Simulation summary

Formula, Symmetry, Case, Method, Remark, Valence band maximum below the vacuum level [eV], experiment
Cu2SnS3, Cmc21, "(110) surface, 11.4 Å film", DFT-PBEsol, -, 5.10, "Cu2SnS3 (Cc): ionisation energy 5.18 eV (powder, photoemission yield spectroscopy)"
Cs₂RuO₂Cl₄, I4/mmm, "(101) facet, film thickness 11.6 Å", HISS+SOC, -, 7.98, -
ordered ZrS₁.₅Se₀.₅, Pmn2₁, "2D sheet, thickness of 4 layers", r2SCAN+D3(BJ), doubtful, 6.45, "ZrS1.5Se0.5 (alloy, P-3m1): ionisation energy 6.74 eV ((001) face, photoemission threshold)"
Ga₂Si₂O₇, P2₁/c, "(010) facet, film thickness 4.7 Å", DFT-PBEsol, -, 7.48, -
NaHF2, Pnnm, "(001) surface, 10.3 Å film", DFT-HSE06, -, 9.75, -
Ga₂Al₃As₃Sb₂, Imm2, "(100) facet, film thickness 6.2 Å", DFT-r2SCAN, -, 4.99, -
lutetium(III) phosphate, I4₁/a, "(001) facet, film thickness 5.5 Å", HISS, -, 9.17, -
Mo₃S₂Se₄, Cm, "2D sheet, 1-layer-thick film", rVV10, doubtful, 5.42, -
wolframite-type nickel(II) molybdate, -, "(001) facet, film thickness 9.7 Å", DFT (LDA), not the ground state, 6.68, -
cesium hexachloroosmate(IV), Fm-3m, "(110) facet, film thickness 10.8 Å", DFT-r2SCAN, -, 5.40, -
Sn₃Se₃S, P2₁/m, "2D sheet, 1-layer-thick film", DFT (LDA), -, 5.10, -
HPN₂, P2₁2₁2₁, "(100) facet, film thickness 7.0 Å", HISS, -, 6.84, -
Ag2SnTe3, Cmc21, "(100) surface, 13.5 Å film", DFT-PBEsol, -, 4.71, -
ordered AlP₀.₇₅As₀.₂₅, P3m1, "(11-20) facet, film thickness 9.7 Å", DFT (LDA), -, 5.81, -
Bi₂S₂Se, -, 2D sheet, DFT-HSE06, -, 6.89, -
NaGdSe₂, R-3m, "(11-20) facet, film thickness 8.3 Å", DFT-HSE06, -, 5.30, -
ordered MoSe₁.₅Te₀.₅, Pm, "2D sheet, 1-layer-thick film", r2SCAN+D3(BJ), doubtful, 5.36, -
Bi₂Sb₂S₃Te₃, -, 2D sheet, SCAN+rVV10, -, 5.23, -
Ge6SnSe8, -, "neutral Ge vacancy in a sheet, 30-atom cell", DFT (LDA), -, 5.40, -
FrNa₂AsS₄, I-42m, "(100) facet, film thickness 3.6 Å", SCAN+rVV10, -, 5.54, -
Ca₂MgPAs, Cmc2₁, "(110) facet, film thickness 12.2 Å", DFT-PBEsol, -, 3.17, -
CaZnSi, P6₃/mmc, "(11-20) facet, film thickness 8.4 Å", r2SCAN+rVV10, -, 3.78, -
CaRu₂O₆, P-31m, "(11-20) facet, film thickness 5.2 Å", r2SCAN+D3(BJ), -, 4.79, -
CsHg₂InSe₄, I222, "(010) facet, film thickness 12.6 Å", WC, -, 5.59, -